Computed values

HSE06 hybrid DFT predicts that GaAl2As3 (space group I-4m2) ((110) plane strained biaxially by -1.2%) has a computed smallest direct gap of 2.094 eV.

HSEsol gives ordered Rb0.6K0.4I (space group Immm) a computed smallest direct gap of 4.047 eV.

HSE06 hybrid DFT gives LaAuOS (space group P4/nmm) a computed smallest direct gap of 1.329 eV.

r2SCAN meta-GGA predicts that Ca4SeTe3 (space group Cmmm) has a computed smallest direct gap of 1.942 eV.

r²SCAN+rVV10 predicts that NaHO (space group Cmc21) has a computed smallest direct gap of 4.410 eV.

HLE17 gives perovskite KZnF3 (space group Pm-3m) (+1.5% biaxial strain in the (001) plane) a computed smallest direct gap of 6.986 eV.

r2SCAN meta-GGA gives wurtzite zinc sulfide (space group P63mc) (+1.5% [0001]/[1-100] shear strain) a computed smallest direct gap of 2.766 eV. Measurements on unstrained ZnS (2H, P63mc) find a band gap of 3.91 eV (2 K, gap at Gamma).

HSE06 hybrid DFT gives MgCrO4 (space group I41/amd) a computed smallest direct gap of 3.202 eV and a hole conductivity effective mass (directional harmonic mean) of 3.224 mₑ.

HSE06 hybrid DFT predicts that BaY2S2Se2 (space group Cccm) (on the lattice of BaIn2S2Se2) has a computed smallest direct gap of 2.870 eV.

HSE06 hybrid DFT predicts that Tl3TeBr (space group C2/m) ((100) plane strained biaxially by +1.5%) has a computed smallest direct gap of 1.166 eV, a strain energy of 0.961 meV/atom and an average in-plane stress (tensile positive) of 0.251 GPa.

DD-RSH-CAM predicts that boron nitride (space group F-43m) ((111)-plane biaxial strain: +1%, cell clamped out of plane) has a computed smallest direct gap of 11.59 eV. Experimentally, BN (hexagonal (h-BN), P63/mmc) has a smallest direct gap of 6.4 eV (film, 300 K, photocurrent spectroscopy).

r²SCAN0 gives Ga2SSe2 (space group I41md) a computed smallest direct gap of 3.768 eV.